Formula & Space group & Case & measured & Functional & Result \\
\hline
cubic LiHfRhGe & F-43m, #216 & - & - & DFT (PBEsol) & density 10.30 g/cm³; mean distance to the nearest neighbour 2.664 Å; lattice constant a 6.152 Å; mean distance from the Rh site to its 8 nearest neighbours 2.664 Å \\
orthorhombic MoRu3 & Pmm2, #25 & - & - & r2SCAN meta-GGA & density 11.80 g/cm³; mean distance to the nearest neighbour 2.676 Å; lattice constant a 2.750 Å; lattice constant b 4.332 Å; lattice constant c 4.717 Å; mean distance from the Mo site to its 12 nearest neighbours 2.711 Å \\
hexagonal ordered Ta0.5Nb0.5Co2 & P-6m2, #187 & - & - & r2SCAN meta-GGA & density 10.86 g/cm³; mean distance to the nearest neighbour 2.507 Å; lattice constant a 4.784 Å; lattice constant c 15.72 Å \\
trigonal TaMo3S5Te3 & P3m1, #156 & - & - & r²SCAN+D3(BJ) & density 6.722 g/cm³; mean distance to the nearest neighbour 2.503 Å; lattice constant a 3.340 Å; lattice constant c 25.87 Å; mean distance from the Mo site to its 6 nearest neighbours 2.562 Å \\
NbCo2NiSi5 & P3m1 & - & - & r2SCAN meta-GGA & density 5.629 g/cm³; mean distance to the nearest neighbour 2.315 Å; lattice constant a 3.827 Å; lattice constant c 9.532 Å; mean distance from the Nb site to its 10 nearest neighbours 2.624 Å \\
ReO3-type ScF3 & - & under uniaxial strain of -2% in the [110] direction & unstrained ScF3 (Pm-3m): density 2.5 g/cm³ & DFT (PBEsol) & density 2.606 g/cm³; mean distance to the nearest neighbour 2.010 Å; shortest distance from Sc to its first shell of neighbours 2.009 Å; longest distance from Sc to its first shell of neighbours 2.014 Å; mean transverse strain 0.780 % \\
trigonal Cr2VWN4 & P3m1, #156 & - & - & r2SCAN meta-GGA & density 7.770 g/cm³; mean distance to the nearest neighbour 1.878 Å; lattice constant a 3.158 Å; lattice constant c 9.771 Å; mean distance from the V site to its 4 nearest neighbours 1.893 Å \\
monoclinic AgF3 & C2/m, #12 & - & - & r²SCAN+D3(BJ) & density 4.780 g/cm³; mean distance to the nearest neighbour 2.072 Å; lattice constant a 5.852 Å; lattice constant b 10.01 Å; lattice constant c 4.362 Å; β of the conventional cell 116.3 ° \\
monoclinic CuAg2Se & C2/m, #12 & - & - & r2SCAN meta-GGA & density 8.216 g/cm³; mean distance to the nearest neighbour 2.560 Å; lattice constant a 6.042 Å; lattice constant b 11.98 Å; lattice constant c 4.383 Å; β of the conventional cell 114.1 ° \\
Cu2In2SSe3 & P1 & - & - & r2SCAN meta-GGA & density 5.480 g/cm³; mean distance to the nearest neighbour 2.404 Å; lattice constant a 7.047 Å; lattice constant b 7.050 Å; lattice constant c 8.109 Å; mean distance from the In site to its 4 nearest neighbours 2.589 Å \\
rhombohedral C5As4 & R3c, #161 & pressure: 4 GPa & - & r²SCAN+rVV10 & density 5.115 g/cm³; mean distance to the nearest neighbour 1.661 Å; shortest distance from As to its first shell of neighbours 1.800 Å; longest distance from As to its first shell of neighbours 1.867 Å; change in volume -41.41 % \\
M-YNbO4 & - & - & density 5.52 g/cm³, a = 7.645, b = 10.999, c = 5.317 Å (structure refinement by Weitzel & Schröcke, on the paper's own axes) & DFT (PBEsol) & density 5.632 g/cm³; mean distance to the nearest neighbour 1.951 Å; lattice constant a 6.998 Å; lattice constant b 10.91 Å; lattice constant c 5.057 Å; β of the conventional cell 131.3 ° \\
Au2MgGeS4 & Pmn21 & - & - & r2SCAN meta-GGA & density 5.703 g/cm³; mean distance to the nearest neighbour 2.284 Å; lattice constant a 7.776 Å; lattice constant b 7.201 Å; lattice constant c 6.439 Å; mean distance from the Mg site to its 4 nearest neighbours 2.532 Å \\
triclinic InSbSe4 & P1, #1 & - & - & rVV10 & density 5.582 g/cm³; mean distance to the nearest neighbour 2.647 Å; lattice constant a 8.706 Å; lattice constant b 9.271 Å; lattice constant c 9.677 Å \\
cubic Mo4Au3O12 & Im-3, #204 & +2% (001) biaxial strain & - & r2SCAN meta-GGA & density 8.303 g/cm³; mean distance to the nearest neighbour 2.030 Å; strain normal to the (001) plane -0.981 % \\
tetragonal Sc2Ag2Cu2InGa & P-4m2, #115 & - & - & r2SCAN meta-GGA & density 7.592 g/cm³; mean distance to the nearest neighbour 2.773 Å \\
cubic Na & Im-3m, #229 & - & density 0.97 g/cm³ (bcc), a = 4.291 Å (cI2) & DFT (PBEsol) & density 1.051 g/cm³; mean distance to the nearest neighbour 3.613 Å; lattice constant a 4.172 Å; mean distance from the Na site to its 8 nearest neighbours 3.613 Å \\
GdPdSn & P-62m & - & - & DFT (PBEsol) & density 9.865 g/cm³; mean distance to the nearest neighbour 2.862 Å; lattice constant a 7.459 Å; lattice constant c 4.008 Å; mean distance from the Sn site to its 12 nearest neighbours 3.129 Å \\
tetragonal PdInSb4 & P4/mmm, #123 & - & - & r2SCAN meta-GGA & density 7.076 g/cm³; mean distance to the nearest neighbour 2.908 Å; lattice constant a 4.570 Å; lattice constant c 7.958 Å; mean distance from the In site to its 8 nearest neighbours 3.233 Å \\
orthorhombic W5Co & Cmmm, #65 & - & - & r2SCAN meta-GGA & density 17.77 g/cm³; mean distance to the nearest neighbour 2.680 Å; lattice constant a 4.389 Å; lattice constant b 13.15 Å; lattice constant c 3.167 Å; mean distance from the W site to its 14 nearest neighbours 2.887 Å \\
trigonal TiNiB & P-3m1, #164 & - & - & r2SCAN meta-GGA & density 5.899 g/cm³; mean distance to the nearest neighbour 2.169 Å; lattice constant a 2.924 Å; lattice constant c 8.925 Å; mean distance from the Ni site to its 12 nearest neighbours 2.725 Å \\
rhombohedral NaBi2TaO6 & R3, #146 & R3 chemical order, 29% hetero-pairs & - & HSE06 hybrid DFT & density 8.221 g/cm³; mean distance to the nearest neighbour 2.107 Å; lattice constant a 5.837 Å; lattice constant c 29.49 Å \\
ZnTiBr6 & Fm-3m & - & - & DFT (PBEsol) & density 3.781 g/cm³; mean distance to the nearest neighbour 2.504 Å; lattice constant a 10.13 Å; mean distance from the Br site to its 2 nearest neighbours 2.534 Å \\
Ca4MgZn3Ge4 & Imm2 & - & - & DFT (PBEsol) & density 4.365 g/cm³; mean distance to the nearest neighbour 2.695 Å; lattice constant a 4.342 Å; lattice constant b 15.56 Å; lattice constant c 7.558 Å; mean distance from the Ca site to its 12 nearest neighbours 3.180 Å \\
quaternary Heusler MnFeCoGa & F-43m & -0.75% biaxial strain in the (001) plane & - & r2SCAN meta-GGA & density 8.065 g/cm³; mean distance to the nearest neighbour 2.522 Å; shortest distance from Mn to its first shell of neighbours 2.522 Å; longest distance from Mn to its first shell of neighbours 2.522 Å; strain normal to the (001) plane 3.922 % \\
orthorhombic NbWCu2Al4 & C222, #21 & P-4m2 atomic arrangement & - & r2SCAN meta-GGA & density 7.282 g/cm³; mean distance to the nearest neighbour 2.599 Å \\
monoclinic GaTaO4 & C2/m, #12 & - & - & r2SCAN meta-GGA & density 6.962 g/cm³; mean distance to the nearest neighbour 1.892 Å; lattice constant a 12.52 Å; lattice constant b 3.811 Å; lattice constant c 6.613 Å; β of the conventional cell 107.9 ° \\
cubic MgTiCu4 & F-43m, #216 & - & - & r2SCAN meta-GGA & density 6.659 g/cm³; mean distance to the nearest neighbour 2.572 Å; lattice constant a 6.879 Å; mean distance from the Ti site to its 16 nearest neighbours 2.884 Å \\
SrMnIn3 & Pm-3m & +2% uniaxial strain along [001] & - & r2SCAN meta-GGA & density 5.802 g/cm³; mean distance to the nearest neighbour 2.799 Å; shortest distance from Sr to its first shell of neighbours 3.642 Å; longest distance from Sr to its first shell of neighbours 3.679 Å; mean transverse strain -0.020 % \\
monoclinic Na6HgSn2 & C2/m, #12 & - & - & r2SCAN meta-GGA & density 3.706 g/cm³; mean distance to the nearest neighbour 3.033 Å; lattice constant a 10.15 Å; lattice constant b 5.447 Å; lattice constant c 9.407 Å; β of the conventional cell 97.12 ° \\
monoclinic HfVCo2B6 & C2/m, #12 & - & - & r2SCAN meta-GGA & density 8.143 g/cm³; mean distance to the nearest neighbour 1.918 Å; lattice constant a 17.60 Å; lattice constant b 3.156 Å; lattice constant c 6.052 Å; β of the conventional cell 90.06 ° \\
tetragonal NiPO4 & I4_1/a, #88 & pressure: 6 GPa & - & r2SCAN meta-GGA & density 4.157 g/cm³; mean distance to the nearest neighbour 1.596 Å; mean distance from the Ni site to its 4 nearest neighbours 1.857 Å \\